DFT results

compound & symmetry & case & functional & remark & result & experiment \\
\hline
Mg₂In₅Sb₇ & Imm2 & - & r²SCAN+rVV10 & - & formation enthalpy -0.16 eV/atom & - \\
Y2TiVO6 & P21/c & - & r²SCAN+U & - & magnetization M 0.00 μB/atom & - \\
LaCm3Co8 & P-4m2 & - & r²SCAN & - & atomic volume 16.1 Å3/atom & - \\
RuWO₄N & P4₂/ncm & - & r²SCAN+rVV10 & - & magnetization M 0.00 μB/atom & - \\
SrLaYHfO₆ & P2₁ & (112̄)-oriented surface & r²SCAN & - & surface formation energy 1.31 J m⁻² & - \\
Mg₂SnF₆ & P3̄1m & - & r²SCAN & - & bulk modulus 75 GPa & - \\
CuS₂ & Pnma & - & HSE06 & - & calculated band gap 0.00 eV & CuS2 (Pa-3): band gap = 0 eV (a metal, no gap) \\
thiospinel MgCr₂S₄ & - & - & r²SCAN & - & modulus of elasticity in shear 36 GPa; modulus of elasticity 94 GPa & - \\
tetragonal Mo₂NiB₂ & - & (100)-oriented surface, NM calculation & r²SCAN & - & surface formation energy 3.17 J m⁻² & - \\
CdTe & Pbca & - & r²SCAN+rVV10 & - & atomic volume 35.1 Å3/atom & CdTe (F-43m): volume = 34.01 Å³/atom (diffraction) \\
BaSi₂ & Pbcm & temperature: 300 & Boltzmann equation in PET-MAD, on a structure that the potential relaxed and DFT didn't & - & wave-like tunneling fraction of κL at 300 K from the Boltzmann transport equation with a machine learning potential 8.32 %; four-phonon scattering fraction for heat-carrying phonons at 300 K (BTE, MLIP) 7.2 %; cutoff MFP giving half of the total lattice thermal conductivity at 300 K by the BTE with a machine-learned force field 38.2 nm; a-axis lattice thermal conductivity at 300 K (BTE, machine-learned potential) 0.82 W/m·K; MLIP-based phonon thermal conductivity in the b direction at 300 K from Boltzmann transport theory 1.31 W/m·K; phonon thermal conductivity along the c axis at 300 K from the BTE with an ML potential 1.08 W/m·K & BaSi2 (Pnma): thermal conductivity = 1.55 W/(m K) (293 K), thermal conductivity = 1.55 W/(m K) (293 K, approximate) \\
CoPt4Be3 & P4/mmm & - & r²SCAN & - & magnetization M 0.32 μB/atom & - \\
RuSF₂ & C2/m & - & r²SCAN+rVV10 & - & atomic volume 14.7 Å3/atom & - \\
W₃RhP₂ & P2₁/m & - & r²SCAN+rVV10 & - & atomic volume 14.2 Å3/atom & - \\
FeGa & Pnma & - & r²SCAN & - & formation enthalpy -0.03 eV/atom & - \\
tetragonal Mo₂N & - & - & r²SCAN & - & mass density 9.53 g/cm³; signed distance to the hull of all other phases (positive above) 44 meV atom⁻¹; cohesive energy Ec 5.67 eV/atom; total density of states (TDOS) at EF 0.68 per eV per atom & density = 9.3 g/cm³ (β, tetragonal) \\
Fe₁₂Si₂O₂₁(OH)₂ & C2 & - & r²SCAN+U+rVV10 & - & atomic volume 10.6 Å3/atom & - \\
Nb₂Mn₃Si & P6₃/mmc & - & r²SCAN & - & mass density 7.67 g/cm³; signed distance to the hull of all other phases (positive above) 24 meV atom⁻¹; cohesive energy Ec 4.85 eV/atom; total density of states (TDOS) at EF 0.83 per eV per atom & - \\
LiSm₂YTe₅ & C2/m & - & r²SCAN+rVV10 & - & atomic volume 32.8 Å3/atom & - \\
YRu₃P₄ & P1̄ & - & r²SCAN+rVV10 & - & atomic volume 15.6 Å3/atom & - \\
CsCaCl3F18 & P3 & - & r²SCAN & - & mass density 2.55 g/cm³; signed distance to the hull of all other phases (positive above) 63 meV atom⁻¹; cohesive energy Ec 2.26 eV/atom & - \\
TiVSi₄ & P6₄22 & - & r²SCAN & - & magnetization M 0.00 μB/atom & - \\
MnFe₂O₄ & R3̄m & - & r²SCAN+U+rVV10 & - & mass density 4.81 g/cm³ & MnFe2O4 (spinel, Fd-3m): density = 4.87 g/cm³ (X-ray density) \\
half-Heusler ZrRuSb & - & (111)-oriented surface & r²SCAN & - & surface formation energy 1.43 J m⁻² & - \\
Cs₂SrFeI₅F & Cm & - & r²SCAN+U & - & mass density 4.45 g/cm³; signed distance to the hull of all other phases (positive above) 104 meV atom⁻¹ & - \\
Cs₈MnGa₇O₁₆(OH)₄ & P1 & - & r²SCAN+rVV10 & - & calculated band gap 0.54 eV & - \\
Lu₂Zn₂O₅ & Pca2₁ & - & r²SCAN & - & calculated minimum direct band gap 1.66 eV & - \\
YMnC & Pnma & double counting: fixed, bands: pbesol, kelvin: 600 & PBEsol+DMFT at 600 K with a fixed double counting, paramagnetic & - & DMFT bandgap Eg in the PM phase 0.0 eV; effective mass enhancement from dynamical mean-field theory 1.60; electronic specific heat coefficient γ per formula unit from dynamical mean-field theory 7.9 mJ/(mol K²); max. long-lived local moment mz (DMFT, PM phase) 0.56 Bohr magnetons; highest DMFT-calculated instantaneous local moment along the quantization axis 1.96 Bohr magnetons & - \\
Mn₂Au₃Sb₃ & F4̄3m & - & r²SCAN+rVV10 & the magnetic order is undecided & magnetization M 1.21 μB/atom & - \\
Mn₆Cu₃Ga & P4mm & - & r²SCAN & - & formation enthalpy -0.11 eV/atom & - \\
YNiZn₄ & Cccm & - & a learned potential, at 300 K with vibrations, on a structure that the potential relaxed and DFT didn't & - & MLIP atomic volume at 300 K with phonon contributions 16.29 Å3/atom & - \\
Cu₂FeF₆ & P1̄ & - & r²SCAN+U & - & magnetization M 0.00 μB/atom & - \\